[PBE] Cr₂Nb₄C₃ [No. 164]: volume = 12.8 A^3/atom
[LDA] Co₂NiSi₆ [No. 139], uniaxial strain ε = +2% along [100]: volume = 12.4 A^3/atom
[PBE] Sr₂TiSnO₆ [No. 87], +1.2% (001) biaxial strain: volume = 13.1 A^3/atom
[PBEsol] CO₂ [No. 46]: volume = 9.2 A^3/atom [experiment: CO2 (Pa-3): volume 14.82 Å³/atom (150 K, diffraction)]
[PBEsol] scheelite SrWO₄ [No. 88], at p = 4 GPa: volume = 13.8 A^3/atom
[MACE-MPA-0 (machine-learned potential)] TiPbCSn [No. 25]: volume = 21.5 A^3/atom
[PBE+D4] ZnGa₂S₄ [No. 40]: volume = 20.5 A^3/atom
[PBEsol] HfSiGe₂ [No. 115] (remark: doubtful: two programs disagree under PBEsol): volume = 24.2 A^3/atom
[PET-OMat-S (machine-learned potential)] Na₃BiO₄ [No. 65]: volume = 13.6 A^3/atom [experiment: Na3BiO4 (P2/c): volume 13.08 Å³/atom (diffraction)]
[CHGNet 0.3.0 (machine-learned potential)] Mn₃Co₆Ga₂Sn [No. 164], uniaxial strain ε = -1.2% along [0001]: volume = 12.2 A^3/atom
[revTPSS] ordered In₀.₅Ga₀.₅N [No. 156]: volume = 13.7 A^3/atom
[PET-MAD-S 1.6 (machine-learned potential)] CdIn₂Te₄ [No. 1]: volume = 36.1 A^3/atom [experiment: CdIn2Te4 (I-4): volume 34.10 Å³/atom (diffraction)]
[PBEsol] Y₂O₃ [No. 167]: volume = 14.3 A^3/atom [experiment: Y2O3 (Ia-3): volume 15.07 Å³/atom (298 K, diffraction)]
[PET-OMat-S (machine-learned potential)] Fe₂Mo [No. 194]: volume = 12.2 A^3/atom
[rev-vdW-DF2] BN [No. 42], uniaxial strain ε = -2% along [010]: volume = 8.8 A^3/atom [experiment: unstrained BN (F-43m): volume 5.91 Å³/atom (diffraction)]
[PBEsol] BaNi₂P₂O₈ [No. 148]: volume = 11.7 A^3/atom [experiment: volume 11.91 Å³/atom (diffraction)]
[PBE+D2] FeS [No. 225] (remark: not the ground state): volume = 14.0 A^3/atom [experiment: FeS (P-62c): volume 15.09 Å³/atom (diffraction)]
[PET-OMAD-S (machine-learned potential)] AgAl₃ [No. 65], uniaxial strain ε = -0.8% along [010]: volume = 16.2 A^3/atom
[PBE] MgCdGe₂O₆ [No. 146]: volume = 10.9 A^3/atom
[LDA] Ni₂Al₅ [No. 166]: volume = 13.6 A^3/atom
[PBE] In₄AlGa₃N₇Sb [No. 6]: volume = 15.4 A^3/atom
[PBEsol] SnSiGe₂O₈ [No. 2], +1% (001) biaxial strain: volume = 10.1 A^3/atom
[LDA] ordered W₀.₅Mo₀.₅O₃ [No. 11], at p = 4 GPa: volume = 13.3 A^3/atom
[LDA] Al₃PAs₂ [No. 119]: volume = 21.5 A^3/atom
[MACE-MPA-0 (machine-learned potential)] HfSnSiGeO8 [I-4m2]: volume = 11.4 A^3/atom
[PBE] CoFe [No. 65]: volume = 11.4 A^3/atom [experiment: CoFe (Pm-3m): volume 11.66 Å³/atom (diffraction)]
[PBE] Mn₃Co₃Pt₂ [No. 99], uniaxial strain ε = +2.4% along [110] (remark: not the ground state): volume = 13.5 A^3/atom
[PBEsol] In₂Ga₂AlP₅ [No. 160], -2.4% (0001) biaxial strain: volume = 21.5 A^3/atom
[PET-MAD-S 1.6 (machine-learned potential)] MgZn₂O₃ [No. 44], uniaxial strain ε = -2% along [010]: volume = 11.7 A^3/atom
[PBE] MoCu2Al [P4/mmm]: volume = 13.4 A^3/atom
[r2SCAN+rVV10] BAs [No. 194]: volume = 18.5 A^3/atom [experiment: BAs (F-43m): volume 13.63 Å³/atom (diffraction)]
[PBE] Cu3GaN [Pm-3m], at 2.5 GPa: volume = 12.4 A^3/atom